First-principles data

Calculations on BaSi2 in P6/mmm with HSE06 yield a D(E) averaged from about 0.4 eV below to about 0.4 eV above E_F of 0.442 states/eV per atom.

Calculations on the point defect Bi_Sn in B2 Co1 O6 Sn1 in R-3 (1 in 4) with optB88-vdW yield a total spin moment per cell of 13 μ_B and a largest single-site spin moment (m_max) of 2.724 μ_B.

With HISS, we obtain for the Ag9 Cu1 (1 1 0) surface in P4/m (9.0 Å film) a D(E) averaged from about 0.2 eV below to about 0.2 eV above E_F of 0.272 states/eV per atom.

Calculations on the (11-20) surface of Li3AcBi2 in P-3m1 (9.5 Å film) with HSE06 yield a theoretical direct gap E_g,dir of 1.145 eV.

Calculations on chalcopyrite CuGaS2 with LDA yield a theoretical largest gap near E_F of 0.764 eV and a theoretical HOMO-LUMO gap of 0.764 eV. Experiment gives it a band gap of 2.5 eV (chalcopyrite).

With PBEsol, we obtain for the Ga1 O3 Si1 (11-20) surface in P-31m (9.4 Å film) a theoretical direct gap E_g,dir of 3.266 eV.

With r2SCAN+SOC, we obtain for the Ag1 In1 Ti1 Zn1 (1 1 0) surface in P4mm (8.4 Å film) (remark: doubtful: it includes the strain energy of another functional's geometry) a surface energy γ of 1.22 J m-2.

With PBEsol, we obtain for the Ga4 Ir5 Nb1 (1 1 0) surface in P4/mmm (8.3 Å film) an E_vac − E_F of 4.93 eV.

Calculations on As1 Rh1 Ti1 in F-43m with SevenNet-0 (machine-learned potential) yield a lowest optical-branch frequency at the BZ center (negative for an imaginary mode) of 151.4 cm^-1.

Calculations on Au1 Ta3 V8 in P3m1 with HSE12s yield a D(E) averaged from about 0.4 eV below to about 0.4 eV above E_F of 0.703 states/eV per atom.

Calculations on the Hf1 Pd4 Pt3 (0 1 0) surface in Immm (8.0 Å film) with r2SCAN+SOC yield a D(E) averaged from about 0.2 eV below to about 0.2 eV above E_F of 0.855 states/eV per atom.

With HISS, we obtain for Hf1 O3 Pb1 in R-3 a theoretical direct gap E_g,dir of 5.347 eV. When Hf1 O3 Pb1 (perovskite, Pbam) is measured, the band gap is 3.4 eV (optical measurement).